First-principles data

rhombohedral lithium hexafluoroniobate (LiNbF6) in R-3
functional: r2SCAN meta-GGA
density: 3.34 g cm⁻³
energy relative to competing phases: -84 meV per atom
cohesive energy: 5.04 eV atom⁻¹

cubic cesium potassium lutetium fluoride Cs2KLuF6 in Fm-3m
functional: HSE06 hybrid DFT
V/N: 21.2 Å3/atom

hexagonal sodium molybdenum sulfide NaMo3S6 in P6322
functional: HSE06 hybrid DFT
computed bandgap: 0.00 eV

tetragonal gallium zirconium telluride GaZrTe in P4/nmm
functional: r2SCAN meta-GGA
V/N: 22.0 Å3/atom

Cs3Al4Rh2F21 in Cmcm
functional: r2SCAN+rVV10
V/N: 14.5 Å3/atom

Ti3FeIr4B2 in P4/mbm
functional: r2SCAN meta-GGA
V/N: 12.5 Å3/atom

LuAgIn in P-62m, no spin
functional: r2SCAN meta-GGA
G: 42 GPa
Young's modulus of elasticity: 108 GPa

cubic Rb(ClO4)Ne in F-43m
functional: r2SCAN meta-GGA
V/N: 16.0 Å3/atom

Hg2CuTi-type Mn2CoSb
functional: r2SCAN meta-GGA
enthalpy of formation: 0.02 eV atom⁻¹

CsBa2IO6 in P4/nmm
functional: DFT (PBE)
enthalpy of formation: -1.71 eV atom⁻¹

CsSbF6 in P6322
functional: r2SCAN meta-GGA
density: 3.10 g cm⁻³
cohesive energy: 3.83 eV atom⁻¹

monoclinic chromium vanadate (CrVO4) in C2/m
functional: r2SCAN+U
V/N: 10.1 Å3/atom
experiment: CrVO4 (Cmcm): volume 11.38 Å³/atom (diffraction)

orthorhombic hafnium selenite (Hf(SeO3)2) in Pnnm
functional: HSE06 hybrid DFT
computed bandgap: 5.68 eV

triclinic Fe2O(CO3)2 in P-1
functional: DFT (PBE)
net magnetization: 0.00 μ_B/atom

orthorhombic intermetallic ScMg5Cu3 in C222
functional: r2SCAN meta-GGA
maximum local magnetic moment: 0.31 μ_B
μ0M: 0.04 T
unsigned degree of spin polarisation at EF: 7 %
energy change from FM to the most stable non-FM ordering: 17 meV per magnetic atom

orthorhombic sodium trichloride (NaCl3) in Cmcm
functional: r2SCAN meta-GGA
net magnetization: 0.00 μ_B/atom

orthorhombic hafnium tetrafluoride (HfF4) in Cmcm
functional: r2SCAN meta-GGA
net magnetization: 0.00 μ_B/atom

Ni7Ga8 in R3
functional: DFT (PBE)
V/N: 13.4 Å3/atom

orthorhombic potassium manganese chloride (KMnCl3) in Pnma
functional: r2SCAN+rVV10
density: 2.81 g cm⁻³
energy relative to competing phases: -24 meV per atom
cohesive energy: 3.63 eV atom⁻¹
experiment: KMnCl3 (tetragonal perovskite): density 2.67 g/cm³ (flotation in toluene)

YMn3CoB in P6/mmm
functional: r2SCAN meta-GGA
enthalpy of formation: -0.18 eV atom⁻¹

orthorhombic intermetallic NiIr4 in Immm
functional: r2SCAN meta-GGA
enthalpy of formation: 0.01 eV atom⁻¹

tetragonal intermetallic LaPd5Au2 in P4/mmm
functional: r2SCAN+rVV10
computed bandgap: 0.00 eV

hexagonal lithium manganese iron phosphide LiMn3Fe3P4 in P-6m2, transition: Curie
functional: PBE force theorem, Monte Carlo
TC (magnetic force theorem): 315 K

orthorhombic chromium iron tin germanide CrFe2SnGe2 in Cmmm
functional: r2SCAN meta-GGA
enthalpy of formation: 0.05 eV atom⁻¹

cubic lithium zinc gallium phosphide LiZnGa3P4 in P-43m
functional: r2SCANh
net magnetization: 0.00 μ_B/atom

orthorhombic barium lutetium zinc oxide BaLu2ZnO5 in Pnma, start: r²SCAN
functional: G0W0@r2SCAN
smallest direct energy gap from single-shot GW with r²SCAN orbitals and eigenvalues: 5.15 eV
lowest direct bandgap relative to the fundamental bandgap (one-shot GW from r2SCAN): 0.00 eV

tetragonal intermetallic HfZnGa3 in P4/mmm
functional: DFT (PBE)
G: 46 GPa
Young's modulus of elasticity: 117 GPa

tetragonal cesium barium bromide CsBa2Br5 in I4/mcm
functional: a fit to the RPA's screening (on r2SCAN's bands)
screening wavenumber: 1.21 Å⁻¹

monoclinic cesium sodium cerium fluoride Cs7Na5Ce4F24 in Cm
functional: r2SCAN+U
remark: the magnetic order is undecided
maximum local magnetic moment: 0.93 μ_B
μ0M: 0.06 T
energy change from FM to the most stable non-FM ordering: 0.0 meV per magnetic atom

Cs2Fe2AsP in P4mm
functional: r2SCAN meta-GGA
net magnetization: 0.00 μ_B/atom

Fe7O10 in C2/m
functional: r2SCAN+U
density: 4.84 g cm⁻³

CuRuF8 in P-1
functional: r2SCAN meta-GGA
enthalpy of formation: -1.71 eV atom⁻¹